Simulation summary

r²SCAN predicts that Pb substituting for Al (PbAl) in Al2 Ga1 Y1 in P4/mmm (1 in 16) has a lattice constant a of 4.238 Å, a lattice constant c of 4.342 Å, a mean distance from the doped site to its 12 nearest neighbours of 3.146 Å and a change in volume per atom of 2.530 %.
GGA-PBEsol predicts that a (010)-oriented film of Bi1 In1 (about 8 Å thick (on the ordered crystal's own axes)) has a lattice constant a of 3.290 Å, a lattice constant b of 6.220 Å, a mean distance to the nearest neighbour of 3.110 Å and a height between the outermost atoms of 5.653 Å.
GGA-PBEsol predicts that Ag2 Al1 Co3 in C2/m has a lattice constant a of 8.790 Å, a lattice constant b of 2.734 Å, a lattice constant c of 7.116 Å, a density of 8.841 g/cm³, a mean distance to the nearest neighbour of 2.503 Å and a β of the conventional cell of 112.9 °.
r²SCAN gives Zn substituting for In in zinc-blende InSb in F-43m (1 in 16) a lattice constant a of 6.518 Å, a mean distance from the doped site to its 4 nearest neighbours of 2.657 Å and a change in volume per atom of -1.904 %.
r²SCAN predicts that Cl substituting for Te (ClTe) (site 2 of 2) in Cd5 Se1 Te4 in Cm (1 in 12) has a lattice constant a of 7.925 Å, a lattice constant b of 22.96 Å, a lattice constant c of 4.577 Å, a mean distance from the doped site to its 4 nearest neighbours of 2.849 Å and a change in volume per atom of 0.349 %.
r2SCAN+D3(BJ) predicts that Te substituting for S in SO3 in P21/c (1 in 8) has a lattice constant a of 6.101 Å, a lattice constant b of 4.120 Å, a lattice constant c of 9.019 Å, a mean distance from the doped site to its 2 nearest neighbours of 1.761 Å and a change in volume per atom of 2.469 %.
r²SCAN predicts that Au5 Ta1 in Amm2 has a lattice constant a of 4.826 Å, a lattice constant b of 2.832 Å and a lattice constant c of 15.32 Å.
r²SCAN gives Al1 Ga1 In1 P3 in P2$_{1}$ a lattice constant a of 3.950 Å, a lattice constant b of 6.516 Å and a lattice constant c of 10.46 Å.
r²SCAN predicts that Hf9In2Al in P4/mmm has a lattice constant a of 4.383 Å and a lattice constant c of 13.14 Å.
r²SCAN gives InAl3Sb4 in I-42m a lattice constant a of 6.268 Å and a lattice constant c of 12.52 Å.
r²SCAN predicts that Ir9 Mn2 Rh1 in P4/mmm has a lattice constant a of 3.818 Å and a lattice constant c of 11.50 Å.
r²SCAN gives In4 Sn5 in C2/m a lattice constant a of 9.905 Å, a lattice constant b of 4.805 Å, a lattice constant c of 10.29 Å, a density of 7.202 g/cm³, a mean distance to the nearest neighbour of 3.195 Å and a β of the conventional cell of 97.39 °.
GGA-PBEsol predicts that Sr substituting for Ca (SrCa) in Ca1 Sc1 Sn6 in P4/mmm (1 in 4) has a lattice constant a of 4.650 Å, a lattice constant c of 9.184 Å, a mean distance from the doped site to its 12 nearest neighbours of 3.348 Å and a change in volume per atom of 0.806 %.
r²SCAN predicts that Nb substituting for Ag in chalcopyrite AgInS2 in I-42d (1 in 8) has a lattice constant a of 5.919 Å, a lattice constant c of 11.39 Å, a mean distance from the doped site to its 4 nearest neighbours of 2.383 Å and a change in volume per atom of 1.313 %.
r²SCAN gives Mn2AlO6 in P-31m a lattice constant a of 4.727 Å, a lattice constant c of 4.166 Å, a density of 4.797 g/cm³, a mean distance to the nearest neighbour of 1.870 Å and a shortest distance between two atoms of 1.863 Å.
As measured, F6 Ir1 K2 (P-3m1) has a = 5.8, c = 4.63 Å (hexagonal, X-ray powder diffraction). r²SCAN predicts that F6 Ir1 K2 in P$\bar{3}$m1 has a lattice constant a of 5.768 Å and a lattice constant c of 4.583 Å.
r²SCAN predicts that Re substituting for Cd (ReCd) in Cd1 Se1 in Fm$\bar{3}$m (1 in 16) has a lattice constant a of 5.678 Å, a mean distance from the doped site to its 6 nearest neighbours of 2.587 Å and a change in volume per atom of -0.416 %.
r²SCAN gives VIr2Al8 in Immm a lattice constant a of 3.964 Å, a lattice constant b of 7.457 Å, a lattice constant c of 11.11 Å, a density of 6.584 g/cm³, a mean distance to the nearest neighbour of 2.595 Å and a shortest distance between two atoms of 2.574 Å.
r²SCAN predicts that Hf5 Ni1 Ru4 in P4/mmm has a lattice constant a of 3.223 Å, a lattice constant c of 16.02 Å, a density of 13.52 g/cm³, a mean distance to the nearest neighbour of 2.781 Å and a shortest distance between two atoms of 2.753 Å.
r²SCAN predicts that B4PAsSb2 in I-42m has a lattice constant a of 4.947 Å and a lattice constant c of 9.973 Å.
r²SCAN gives Ga substituting for Ni in Ba3NiO4 in R-3c (1 in 4) a lattice constant a of 7.856 Å, a lattice constant c of 16.63 Å, a mean distance from the doped site to its 3 nearest neighbours of 1.774 Å and a change in volume per atom of 0.458 %.
r²SCAN gives Pd substituting for Ru in SrRuO3 in I4/mcm (1 in 8) a lattice constant a of 5.495 Å, a lattice constant c of 8.106 Å, a mean distance from the doped site to its 6 nearest neighbours of 2.088 Å and a change in volume per atom of 0.893 %.
r²SCAN predicts that Be substituting for Sn (BeSn) in pyrite-type SnO$_{2}$ (1 in 16) has a lattice constant a of 5.094 Å, a mean distance from the doped site to its 6 nearest neighbours of 2.164 Å and a change in volume per atom of -0.411 %.
r²SCAN gives Pb substituting for As in Ca2AlGeAs in P-1 (1 in 6) a lattice constant a of 4.248 Å, a lattice constant b of 6.664 Å, a lattice constant c of 8.869 Å, a mean distance from the doped site to its nearest neighbour of 2.763 Å and a change in volume per atom of 1.932 %.
When PdTe (P63/mmc) is measured, a = 4.153, c = 5.673 Å (hexagonal NiAs-type, 300 K, powder XRD). r²SCAN gives hexagonal PdTe a lattice constant a of 4.183 Å and a lattice constant c of 5.739 Å.
r2SCAN+D3(BJ) predicts that As substituting for O in O1-NiO2 in P-3m1 (1 in 18) has a lattice constant a of 2.815 Å, a lattice constant c of 4.328 Å and a change in volume per atom of 1.893 %.
r²SCAN gives Nb substituting for Sn (NbSn) in Cd1 Mg3 O8 Sn2 in C2/m (1 in 4) a lattice constant a of 10.61 Å, a lattice constant b of 6.313 Å, a lattice constant c of 6.170 Å, a mean distance from the doped site to its 6 nearest neighbours of 2.081 Å and a change in volume per atom of -0.007 %.
r²SCAN predicts that Ti substituting for Nb (site 3 of 5) in Nb2AsP in C2 (1 in 16) has a lattice constant a of 10.73 Å, a lattice constant b of 11.62 Å, a lattice constant c of 4.807 Å, a mean distance from the doped site to its 6 nearest neighbours of 2.569 Å and a change in volume per atom of -0.084 %.
r²SCAN predicts that Au11 Ni6 Pt1 Sc18 in P31m has a lattice constant a of 8.085 Å and a lattice constant c of 11.55 Å.
In experiments on LaNi5 (P6/mmm), a = 5.015, c = 3.987 Å (CaCu5 type). GGA-PBEsol gives CaCu5-type LaNi$_{5}$ in P6/mmm a lattice constant a of 4.913 Å and a lattice constant c of 3.921 Å.
r2SCAN+rVV10 predicts that SrGe2P2 in R-3m has a lattice constant a of 3.878 Å, a lattice constant c of 25.16 Å, a density of 4.484 g/cm³, a mean distance to the nearest neighbour of 2.618 Å and a mean spacing of the layers of 8.386 Å.
r²SCAN predicts that Li substituting for Ti in TiIrSi in Pnma (1 in 8) has a lattice constant a of 6.224 Å, a lattice constant b of 3.879 Å, a lattice constant c of 7.183 Å, a mean distance from the doped site to its 11 nearest neighbours of 2.799 Å and a change in volume per atom of -0.034 %.